Simulation summary

Compound	Space group	Case	experiment	Theory	Result
tetragonal TiAg	I4<sub>1</sub>/amd	-	-	r2SCAN	energy relative to the P4/mmm phase -58.22 meV atom⁻¹; ν (Hill average) 0.326; polycrystalline longitudinal sound velocity 4.768 km/s; isotropic aggregate V<sub>S</sub> 2.424 km/s; θ<sub>D</sub> from the mean sound velocity 312.9 K
monoclinic As<sub>2</sub>STe<sub>2</sub>	P2/m	on the lattice of Sb2STe2	-	r²SCAN+D3(BJ)	avg. NN distance r<sub>NN</sub> 2.675 angstrom; average distance from the As site to its 6 nearest neighbors 2.891 angstrom
Fe2BiO	I41/amd	-	-	SOGGA11	DOS near E<sub>F</sub> (about ±0.2 eV) 1.137 states/eV per atom; max. atomic spin moment m<sub>s</sub> 2.246 Bohr magnetons
AgAuNiSn	P3m1	-	-	PBEsol	K<sub>0</sub> 115 GPa
tetragonal ZrIr<sub>2</sub>Co	P4/mmm	-1.2% biaxial strain in the (100) plane	-	HSE06	volume per atom 14.2 Å^3/atom
Ne	Fm-3m	-	Ne (Fm-3m): band gap = 21.58 eV (at an unstated temperature, by optical transmission, on a film)	LDA	calculated E<sub>gap</sub> 11.53 eV
trigonal Hf<sub>2</sub>NbSe<sub>3</sub>Te<sub>3</sub>	P3m1	+2% biaxial strain in the (0001) plane	-	LAK	DOS near E<sub>F</sub> (about ±0.2 eV) 0.425 states/eV per atom
monoclinic PbCd<sub>3</sub>S<sub>4</sub>	Pm	+2.25% biaxial strain in the (001) plane	-	PET-OMat-S+D3(BJ) (machine-learned potential)	energy difference ΔE with respect to the unstrained lattice 5.197 meV atom⁻¹; mean in-plane stress σ<sub>∥</sub> (positive = tensile) 1.456 GPa
orthorhombic Cr<sub>2</sub>CN	Pmma	-	-	PET-OMat-S (machine-learned potential)	volume per atom 8.3 Å^3/atom
cubic In<sub>3</sub>S<sub>4</sub>	Fd-3m	-	-	PBEsol	ΔH<sub>f</sub> -0.54 eV atom⁻¹
orthorhombic Ta<sub>3</sub>W<sub>2</sub>Mo<sub>3</sub>	Imm2	+1% biaxial strain in the (010) plane	-	r2SCAN	volume per atom 16.7 Å^3/atom
tetragonal BeNa<sub>2</sub>F<sub>4</sub>	I-42m	-	-	TASK	m<sub>e</sub>* 0.66 m0